LaB2C4 [Pmma, #51]; PBEsol, quasi-harmonic to first order; direction-averaged linear CTE at room temperature from PBEsol: 4.5 ppm/°C; PBEsol mean coefficient of linear thermal expansion (CLTE) between 300 and 1000 K: 5.7 ppm/°C; mode-averaged Grüneisen parameter at room temperature calculated with the PBEsol functional: 0.91; PBEsol temperature derivative of pressure at constant volume at room temperature: 1.70 MPa/K
LiLu2Pd3 [P4/mmm, #123], wavelength: 633, thickness: 10; DFT (PBEsol); spectrally averaged (700–1350 nm) volume-normalised absorption of a small nanosphere in water: 5.9 μm² per μm³; average interband ε_2 from 800 to 2500 nm: 29.5
PbF2 [P-62c]; r2SCAN meta-GGA; atomic volume: 16.0 A^3/atom [lab value: PbF2 (Fm-3m): volume 17.46 Å³/atom (diffraction)]
ScTeCl [Cmcm, #63]; r2SCAN meta-GGA; high-frequency dielectric constant: 7.23